When the (110) surface of AlNi (Pm-3m) is measured, the work function is 4.81 eV (CsCl structure (B2), (110) face, photoemission low-energy cutoff). GGA-PBE predicts that the (110) surface plane of B2 AlNi (t_film = 18.2 Å) has a WF of 4.75 eV.